crystal & space group & case & functional & remark & result & measured \\
\hline
HfAgAu3 & Amm2 & - & LDA & - & cell volume per atom 17.2 Å3/atom & - \\
In₂Pd₄SnSbBi₂ & Cm, #8 & - & r2SCAN+SOC & doubtful: it includes the strain energy of another functional's geometry & mixing enthalpy with respect to C2/m InPd₂SnBi and C2/m InPd₂SbBi 1.027 meV/atom & - \\
Y2Pt4InGa & P-3m1 & Zn substituting for Pt (next to 3 Ga, 4 Pt and 4 Y), 6.25% Zn & r2SCAN & - & N(E) within ~0.4 eV of EF 0.466 states/eV per atom & - \\
YNi2Zn4 & - & (100) film, about 10 Å thick (on the ordered crystal's own axes) & HSE06 & - & theoretical band gap 0.00 eV & - \\
La₅Ni₂Al & Fmmm, #69 & Fe incorporated on the Ni sublattice (FeNi), 1 of 8 replaced & r2SCAN & doubtful: a missing or small moment may come from starting with too little spin, or none & N(E) within ~0.4 eV of EF 1.033 states/eV per atom & - \\
SrPd₂Al & P6₃/mmc, #194 & neutral Pd on the Al site (PdAl), 32-site supercell & OFR2 & - & N(E) within ~0.4 eV of EF 0.438 states/eV per atom & - \\
InAlSbAs (112̄0) surface & P3m1, #156 & 17.3 Å thick film & HISS & - & E_vac − E_CBM 4.00 eV & - \\
LiCaGaF₆ (112̄0) surface & P312, #149 & 7.6 Å thick film & sX-LDA & - & theoretical band gap 7.55 eV & - \\
TlSnGaF6 & P3 & Ag substituting for Sn, 1 in 6 & PET-OMat-S (machine-learned potential) & - & ΔE_sub 2.37 eV & - \\
L12 Fe₃Ga & Pm3̄m, #221 & Bi incorporated on the Ga sublattice (BiGa), 1 of 8 replaced & PBEsol+DMFT & - & maximum PM-phase persistent d-shell moment 1.848 μ_B; maximum equal-time d-shell moment 2.364 μ_B & - \\
AgRhF₄ & P2₁/c, #14 & neutral vacancy on the Rh sublattice (VRh), 24-atom host supercell, chemical potentials taken from the elemental phases & r2SCAN+D3(BJ)-ATM & - & formation energy 3.47 eV & - \\
Fe₅Co₃PtNi (110) surface & P4mm, #99 & 3.8 Å thick film & r2SCAN & - & magnetic moment 2.21 μB per atom & - \\
Ni₂B₂ClF₉ & P1, #1 & middle dopant pair & vdW-DF-cx & not the ground state; doubtful & theoretical maximum gap around the Fermi energy 3.161 eV & - \\
RuBiAs & P2₁/c, #14 & - & rev-vdW-DF2 & - & N(E) within ~0.4 eV of EF 0.641 states/eV per atom & - \\
Ba₂Pd₃In & R3̄m, #166 & neutral In on the Ba site (InBa), 24-site supercell & r2SCAN+SOC & - & N(E) within ~0.4 eV of EF 0.479 states/eV per atom & - \\
TmMn₂Ge₂ & I4/mmm, #139 & - & r2SCAN & - & N(E) within ~0.2 eV of EF 0.816 states/eV per atom; electron spin polarization in an energy window around EF -63.77 %; largest local magnetic moment (spin contribution) 3.831 μ_B & ordered moment 6.63 μB (polycrystal, for Tm, 2 K, neutron powder diffraction) \\
Ca₆Sn₂O & Fm3̄m, #225 & neutral vacancy on the Sn sublattice (VSn), 36-site supercell & r2SCAN+D3(BJ) & doubtful: the moment doesn't fit the electron count, so bands are partly filled on this k-mesh & theoretical maximum gap around the Fermi energy 0.231 eV; theoretical occupied-unoccupied gap 0.000 eV & - \\
Sc2RuSn & - & (110) film, about 9 Å thick (on the ordered crystal's own axes), with Ni for the outermost Ru & r2SCAN & - & N(E) within ~0.2 eV of EF 0.691 states/eV per atom & - \\
Cd2Zn2S3Te & P3m1 & - & HISS & - & theoretical occupied-unoccupied gap 0.816 eV & - \\
K2PtSb2 & Cmcm & (100) surface, 6.9 Å film & r2SCAN & doubtful: the cells may differ in a second way, such as a distortion that only some of them made, so their differences needn't come from the stated change & theoretical band gap 1.07 eV & - \\
niobium nitride & Pm3̄m, #221 & - & r2SCAN & - & cell volume per atom 12.7 Å3/atom & NbN (Fm-3m): volume 10.52 Å³/atom (diffraction) \\
MgBe2Se3 & Cc & (010) surface, 5.8 Å film & TASK & - & ionization potential 5.90 eV & - \\
MgAc₂O₄ & I4/mmm, #139 & neutral vacancy on the Mg sublattice (VMg), 35-atom host supercell, chemical potentials taken from the elemental phases & r2SCAN & - & formation energy 8.61 eV & - \\
Ta₂RuN₃ & P6̄2m, #189 & - & PBEsol+DMFT & - & maximum PM-phase persistent d-shell moment 0.260 μ_B; maximum equal-time d-shell moment 1.551 μ_B; effective mass enhancement 1.215 & - \\